Ca8Co in Fm-3m was studied in DFT (r2SCAN), where its atomic volume equals 38.4 Å3/atom. Within DFT (PBEsol), Na2O in P42/mnm is found to have an atomic volume of 16.6 Å3/atom. As measured, Na2O (Fm-3m) has a volume of 14.25 Å³/atom (diffraction). Within AM05, Ti₈Si₂C₃N in No. 8 is found to have an electronic DOS in a window of about ±0.4 eV centered on the Fermi energy of 0.487 states/eV per atom. Sr₅Bi₂OS in No. 123 was studied in hybrid DFT (HSE06), where its atomic volume equals 31.6 Å3/atom.